LaIrP (I41md) by r2SCAN meta-GGA (remark: doubtful: it includes the strain energy of another functional's geometry) → ΔHf -1.34 eV atom⁻¹
AuCu2Al(110) (#47), film thickness 8.8 Å by GGA-PBEsol → mean nearest-neighbor separation 2.581 Å, slab thickness between the outermost nuclei 6.915 Å, shortest nearest-neighbor distance 2.524 Å
ordered W0.25Mo0.75S2 (#187) by vdW-DF-C09 → calculated largest energy gap near the Fermi level 0.755 eV, calculated gap between the highest occupied and lowest unoccupied levels 0.755 eV
CaPbMo2O8 (I-4) by GGA-PBEsol → ΔHf -2.21 eV atom⁻¹
ordered Sn0.25Ge0.125Si0.625 (#160) by WC → DOS within ~0.4 eV of EF 0.067 states/eV per atom
wurtzite ZnO(10-10) (#186), film thickness 5.7 Å by DFT-LDA → E_vac − E_VBM 6.15 eV; vs experimental value: ionisation energy 7.82 eV ((10-10) face)
ordered Mg0.6Zn0.4O (#12) by DFT-LDA → average electron effective mass 0.29 m_e
cotunnite-type CaH2 (Pnma), neutral F interstitial, 24-atom cell by revPBE (remark: doubtful) → total spin magnetic moment of the cell 1 μB, largest local magnetic moment (spin contribution) 0.274 μB